First-principles data

With SOGGA, we obtain for S1 Sb4 Sc5 (space group I4/m, no. 87) a density of states N(E) averaged over approximately E$_F$ ± 0.2 eV of 0.294 states/eV per atom.
Calculations on Tb12Fe2Cd3 (space group I4/mmm) with GGA-PBE yield a cell length a of 9.699 angstrom and a c-axis length of 9.917 angstrom.
Calculations on Ge1 K2 Mg1 S4 (space group I-42m, no. 121) with BLYP+D3 yield an elastic tensor component C$_{33}$ of 82.15 GPa, an elastic tensor component C$_{44}$ of 9.26 GPa, a ν$_{VRH}$ of 0.270, a v$_L$ (polycrystal) of 4.167 km/s, a S-wave velocity of the polycrystalline material of 2.339 km/s and a Debye temperature derived from elastic moduli of 264.1 K.
With HSE, we obtain for O12 Sn3 Sr1 Ti4 (space group Amm2, no. 38) (pressure: 12 GPa) a calculated bandgap energy of 1.86 eV.
With r²SCAN, we obtain for In1 Lu1 Sc2 Se8 Tl4 (space group C2/m, no. 12) a R at 589 nm of 31.53 %, a n at 589 nm of 3.547, an optical extinction coefficient at a wavelength of 589 nm of 0.213, a n at 193 nm of 1.158 and an optical extinction coefficient at a wavelength of 193 nm of 2.010.
Calculations on Fe6 Ga1 Ge2 (space group P-62m, no. 189) with MACE-MPA-0 (machine-learned potential) yield a bulk modulus K of 153 GPa.
When O3 Sc1 Y1 (amorphous) is measured, the band gap is 6.0 eV (film). With HSE12s, we obtain for O3 Sc1 Y1 (space group Pnma, no. 62) (-3% uniaxial deformation along [001]) a calculated bandgap energy of 6.79 eV.
With PET-MAD-S 1.6 (machine-learned potential), we obtain for Ge2 S2 Sn1 Te1 (space group P3m1, no. 156) an elastic tensor component C$_{44}$ of 28.65 GPa, a ν$_{VRH}$ of 0.226, a v$_L$ (polycrystal) of 3.270 km/s, a S-wave velocity of the polycrystalline material of 1.947 km/s and a Debye temperature derived from elastic moduli of 218.8 K.
With vdW-DF2, we obtain for Sr3Ti2O7 (space group I4/mmm) (on the lattice of Sr3Ge2O7) a calculated lowest direct bandgap of 2.325 eV.
With GW (G₀W₀@PBE), we obtain for Sr3Sb2O8 (space group R-3m) a calculated bandgap energy of 4.85 eV.
With LDA, we obtain for Ag2 Sr1 Te2 (space group C2/c, no. 15) (remark: doubtful: it includes the strain energy of another functional's geometry) a formation enthalpy of -0.57 eV per atom.
With GGA-PBEsol, we obtain for Bi1 Sb1 Se1 Te2 (space group C2, no. 5) a formation enthalpy of -0.11 eV per atom.
Calculations on YWN3 (space group Pmc21) with r²SCAN yield a threshold energy for strong absorption (10 per micrometer) of 2.805 eV, a R at 589 nm of 28.77 %, a n at 589 nm of 3.314, an optical extinction coefficient at a wavelength of 589 nm of 0.003, a n at 193 nm of 2.245 and an optical extinction coefficient at a wavelength of 193 nm of 1.809.
With PBEsol+D3(BJ), we obtain for Ba1 Cd1 F1 P1 (space group P4/nmm, no. 129) (remark: doubtful: it includes the strain energy of another functional's geometry) a formation enthalpy of -2.00 eV per atom.
With HSE, we obtain for Co1 In1 Mg1 Zr1 (space group P4$_2$22, no. 93) a calculated bandgap energy of 0.00 eV.
With r²SCAN, we obtain for S3 Sc5 Se1 Si1 (space group Cm, no. 8) ((010) biaxial strain, ε = -2.4%) a density of states N(E) averaged over approximately E$_F$ ± 0.2 eV of 0.402 states/eV per atom and a ⟨σ$_∥$⟩ (tension positive) of -6.558 GPa.
Calculations on Al2 Co4 Cr1 Fe1 (space group R-3m, no. 166) with HSE yield a density of states N(E) averaged over approximately E$_F$ ± 0.2 eV of 0.425 states/eV per atom, a spin polarization near the Fermi level of -33.46 % and a maximum site-projected spin moment of 3.176 Bohr magnetons.
Experimentally, unstrained Ni3Sn (hP8, P63/mmc) has a = 5.29 Å. With r²SCAN, we obtain for hexagonal Ni$_3$Sn (+2% uniaxial deformation along [0001]) a cell length a of 5.222 angstrom, a c-axis length of 4.295 angstrom, a crystal density of 9.652 g/cm3, an avg. NN distance r$_{NN}$ of 2.533 angstrom, a shortest Ni–neighbor distance in the first coordination shell of 2.506 angstrom and a longest Ni bond length in the first coordination shell of 2.716 angstrom.
With r²SCAN, we obtain for B1 Mg3 N3 (space group P4/mmm, no. 123) ((100) biaxial strain, ε = -0.75%) a min. optical phonon freq. at Γ (imag. as negative) of 150.1 cm^-1.
With SevenNet-0 (machine-learned potential), we obtain for Mg1 Rh2 Ta1 (space group P4/mmm, no. 123) (remark: doubtful: it relaxed to a cell whose proportions differ from the given one's by over 8%) an elastic tensor component C$_{44}$ of 22.49 GPa, a ν$_{VRH}$ of 0.399, a v$_L$ (polycrystal) of 3.725 km/s, a S-wave velocity of the polycrystalline material of 1.527 km/s and a Debye temperature derived from elastic moduli of 203.2 K.
Calculations on B1 Ga2 In1 N4 (space group R3m, no. 160) with revM06 yield a calculated lowest direct bandgap of 3.988 eV.
With SCAN, we obtain for Au1 Br4 Tl1 (space group C2/m, no. 12) a calculated bandgap energy of 1.11 eV.
Calculations on Cr3Co (space group Pm-3n) (+1.6% uniaxial strain along [001], other dimensions held) with r²SCAN yield a magnetization M of 0.70 Bohr magnetons per atom.
Measurements on AgAlS2 (I-42d) at ambient pressure find a volume of 20.80 Å³/atom (diffraction). With vdW-DF-cx, we obtain for chalcopyrite AgAlS2 (space group I-42d) (at 3 GPa) a V/N of 20.5 A^3/atom.